{"formula": "ordered Hf0.25Zr0.25Ti0.5Si", "sg": "Pm", "xc": "PET-OMAD-S (machine-learned potential)", "Voigt–Reuss–Hill shear modulus [GPa]": 90.40, "modulus of elasticity (Hill average) [GPa]": 224.0}
{"formula": "Al3CuNi2", "sg": "P4mm", "case": "+1.6% uniaxial strain parallel to [001]", "xc": "PW91", "density of states within about 0.2 eV of the Fermi energy [states/eV per atom]": 0.350, "energy difference ΔE with respect to the unstrained lattice [meV atom⁻¹]": 1.260, "uniaxial stress (+ tensile, − compressive) [GPa]": 1.956}
{"formula": "NiSi3P4", "sg": "I-42m", "case": "+0.75% biaxial strain in the (110) plane", "experimental value": "unstrained NiSi3P4 (I-42m): volume 17.22 Å³/atom (diffraction)", "xc": "GGA-PBEsol", "volume [Å³/atom]": 17.4}
{"formula": "S2Ti", "sg": "P-3m1", "xc": "optB88-vdW", "remark": "without LO-TO splitting", "top zone-centre optical mode [cm^-1]": 356}